First-principles data

When Sc$_{2}$Ta$_{2}$AuAg in No. 8 is calculated with SevenNet-0 (machine-learned potential), the bulk modulus is 117 GPa.
We ran PET-OMat-S (machine-learned potential) on Co2NiPtGe2Si2 in Pmm2 (1 + 1 superlattice) (remark: doubtful) and found that its volume is 13.1 Å³ per atom.
When Ta$_{2}$W$_{2}$GeSi$_{7}$ in No. 44 ((1,1) superlattice) is calculated with MS2, the density of states within about 0.4 eV of the Fermi level is 0.241 states/eV per atom.
We ran SevenNet-0 (machine-learned potential) on Co$_{2}$Cu$_{2}$AlIn in No. 156 ((1,1) superlattice) and found that its bulk modulus is 132 GPa.
We ran MACE-MPA-0 (machine-learned potential) on Ca$_{2}$AsH in No. 123 and found that its volume is 21.9 Å³ per atom.
We ran PW91 on Nb$_{2}$Mo$_{4}$IrPt in No. 6 (remark: doubtful: it includes the strain energy of another functional's geometry) and found that its energy of formation is -0.22 eV per atom.
When ZrSnS2SeTe in P3m1 (1 + 1 superlattice) is calculated with PBE+D3(BJ), the density of states within about 0.4 eV of the Fermi level is 0.155 states/eV per atom.
When a two-dimensional structure of bismuth(III) telluride (bilayer, parallel stacking, Te over Te) is calculated with MACE-MPA-0+D3(BJ) (machine-learned potential), the binding energy of the two layers is 0.261 J/m².
We ran SevenNet-l3i5 (machine-learned potential) on Fe2Ni2Co in P4/n (2 + 2 superlattice) and found that its volume is 11.3 Å³ per atom.
When BaTaO$_{3}$ in No. 221 is calculated with GGA-PBEsol, the energy of formation is -2.99 eV per atom.
Measurements on Cu (Fm-3m) find a band gap of 0 eV (a metal, no gap). When Cu in Fm-3m is calculated with DFT-LDA, the calculated band gap is 0.00 eV.
When Nb3Sb in Pm-3n is calculated with GGA-PBE, the energy of formation is -0.29 eV per atom.
We ran HSE on a two-dimensional structure of boron phosphide (bilayer, one layer rotated by 180°, B at the hollow site) and found that its ionization potential is 5.02 eV.
We ran rVV10 on MnFeCo in No. 107 (remark: doubtful: the cells may be in different spin or electronic states, so their differences needn't come from the stated change) and found that its volume is 10.8 Å³ per atom.
When Ba2AsPBr2 in Pc (4 + 4 superlattice) is calculated with GGA-PBEsol, the mean distance from As to its 2 nearest neighbours is 2.742 Å and the mean distance from P to its 2 nearest neighbours is 2.702 Å.
We ran PBEsol+D3(BJ) on a two-dimensional structure of indium monosulfide (bilayer, 0° twist, S atop In) and found that its electron affinity is 4.72 eV.